Computed values

DFT (r2SCAN) gives the (001) surface of ordered Zr$_{0.5}$Ti$_{0.5}$O$_2$ (No. 4) (slab thickness = 10.3 Å) an E$_{vac}$ − E$_{CBM}$ of 1.37 eV.
DFT (PBE) predicts that a neutral O vacancy (next to 1 P) in NbPO5 (P4/nmm) (28-atom cell) has a largest host-atom relaxation distance of 0.263 angstrom.
PBE+D3(BJ) predicts that a neutral zirconium monovacancy (V$_{Zr}$) in ZrSnSe$_4$ (No. 12) (36-atom supercell) has a mean radial displacement of the defect's first coordination shell (positive outward) of -0.134 angstrom and a largest host-atom relaxation distance of 0.498 angstrom.
PW91 gives ZrGe$_2$SiO$_8$ (No. 47) a V/N of 10.4 Å³ per atom.
DFT (LDA) predicts that the (110) surface of LiIrGa$_2$ (No. 225) (slab thickness = 6.4 Å) has a density of states within about 0.2 eV of the Fermi energy of 0.432 states/eV per atom.
DFT (PBEsol) gives CoAg$_2$Sn$_2$ (No. 187) (remark: without LO-TO splitting) a highest optical phonon frequency at Γ of 219 cm⁻¹.
rev-vdW-DF2 gives a neutral selenium-on-germanium antisite (Se$_{Ge}$) in GeSb$_2$Se$_4$ (No. 160) (28-atom supercell) a mean radial displacement of the defect's first coordination shell (positive outward) of 0.231 angstrom and a largest host-atom relaxation distance of 0.262 angstrom.
DFT (PBEsol) predicts that a neutral N vacancy (site 1 of 2) in Ti4CN3 (Cmmm) (32-atom cell) has a density of states within about 0.4 eV of the Fermi energy of 0.351 states/eV per atom.
RPBE predicts that the (001) surface of monoclinic ZrO2 (P21/c) (10.4 Å film) (remark: doubtful: it includes the strain energy of another functional's geometry) has a specific surface energy of 0.91 J/m². In the lab, ZrO2 (monoclinic, P21/c) shows a mean surface energy of 1.9 J/m² (surface enthalpy, derived from calorimetric data).
DFT (r2SCAN) gives the (11-20) surface of PbSbAsO6 (P312) (7.8 Å film) an IP of 7.56 eV.
r2SCAN+D4 predicts that a neutral cesium monovacancy (V$_{Cs}$) (6-fold site) in cubic Cs$_3$AlF$_6$ (No. 225) (40-atom supercell) has a total magnetic moment per cell of 1 μ_B and a highest spin magnetic moment among all atomic sites of 0.103 μ_B.
PET-MAD-S 1.6 (machine-learned potential) predicts that the (10-10) surface of ZrAlN$_2$ (No. 164) (slab thickness = 10.4 Å) has a specific surface energy of 1.86 J/m².
DFT (PBEsol) predicts that P substituting for Se in Tl3VSe4 (I-43m) (25% P) has a unit cell dimension a of 7.519 angstrom, an avg. dopant–NN distance of 2.296 angstrom and a relative change in mean atomic volume of -7.406 %.
PBE+D3 gives Lu2O3 (P-3m1) a calculated smallest direct gap of 4.110 eV. As measured, Lu2O3 (cubic, Ia-3) has a band gap of 5.8 eV.
DFT (PBE) gives the (11-20) surface of WC-type NbN (P-6m2) (8.9 Å film) a workfunction of 4.09 eV. In experiments on NbN (phase not stated), the work function is 3.92 eV.
HSEsol gives a hafnium-for-tantalum substitution (Hf$_{Ta}$) (site 2 of 2) in YLuTa$_2$O$_8$ (No. 3) (1 in every 4 substituted) a calculated largest gap near E$_F$ of 4.755 eV, a calculated E$_{LUMO}$ − E$_{HOMO}$ of 0.510 eV, a total magnetic moment per cell of 1 μ_B and a highest spin magnetic moment among all atomic sites of 0.297 μ_B.
DFT (PBEsol) predicts that Hf3Sb2S3 (P-62m) has a V/N of 22.2 Å³ per atom.
DFT (PBEsol) predicts that Co substituting for Ru (next to 1 Ge, 6 Ru and 6 Si) in Ru4GeSi3 (R3) (1 in 16) has a calculated E$_{LUMO}$ − E$_{HOMO}$ of 0.000 eV.
hybrid DFT (HSE06) gives Ga$_6$PAs$_2$Sb$_3$ (No. 6) (remark: doubtful: the step to a band edge, which was taken from another method's bands, may not hold here) a calculated bandgap energy of 0.22 eV.
DFT (PBE) gives TaNb5C2N4 (Cm) a mean separation ⟨d⟩ between tantalum and its 3 closest neighbors of 2.180 angstrom and a mean separation ⟨d⟩ between niobium and its 3 closest neighbors of 2.139 angstrom.
DFT (PBE) predicts that the (11-20) surface of CoAgAs4 (R-3m) (4.2 Å film) has a workfunction of 4.76 eV.
rev-vdW-DF2 predicts that a sheet of MnPS3 (C2/m) (2 layers) (remark: not the ground state) has a highest spin magnetic moment among all atomic sites of 4.272 μ_B.
DFT (PBEsol) gives the (11-20) surface of Al$_2$CO (No. 187) (slab thickness = 3.5 Å) a calculated bandgap energy of 2.19 eV.
DFT (PBEsol) gives a freestanding sheet of Zn$_2$PI (remark: doubtful) an IP of 3.88 eV.
TPSS gives an antimony-for-molybdenum substitution (Sb$_{Mo}$) in TiMoTe$_4$ (No. 187) (1 in every 4 substituted) (remark: doubtful: it includes the strain energy of another functional's geometry) a substitutional energy of 2.58 eV.
DFT (r2SCAN) gives Rb$_2$Au$_2$ICl$_5$ (No. 1) a V/N of 31.5 Å³ per atom.
DFT (PBEsol) gives the (001) surface of TiO$_2$(B) (slab thickness = 12.7 Å) (remark: doubtful: the k-points may have missed a band edge, or a crossing of bands) an IP of 6.97 eV. Experimentally, TiO2 (P42/mnm) has an ionisation energy of 7.36 eV (single crystal, (001) face, photoelectron spectroscopy).
DFT (PBEsol) predicts that the (100) surface of LiAg3 (I4/mmm) (6.0 Å film) (remark: doubtful) has a density of states within about 0.2 eV of the Fermi energy of 0.375 states/eV per atom.
DFT (r2SCAN) predicts that the (101) surface of Zr$_2$Ir (No. 140) (slab thickness = 6.4 Å) has a workfunction of 3.83 eV.
DFT (PBEsol) gives a (001) thin film of IrO$_2$ (~10 Å thick, outermost Ir replaced by Si) a calculated bandgap energy of 0.00 eV.
DFT (PBE) predicts that Sn$_3$SiGe$_2$O$_{12}$ (No. 3) (remark: doubtful) has a direction-averaged hole mass m$_h$ (harmonic mean) of 5.802 m₀.
PW91 predicts that the (010) surface of PtPdTe$_4$ (No. 14) (slab thickness = 9.9 Å) has a workfunction of 4.48 eV.